How well do first-principles methods describe K2FeC4O4 (Fddd)?

Volume: experiment: 16.80 Å³/atom (diffraction) | calculated: DFT-r2SCAN 16.65 Å³/atom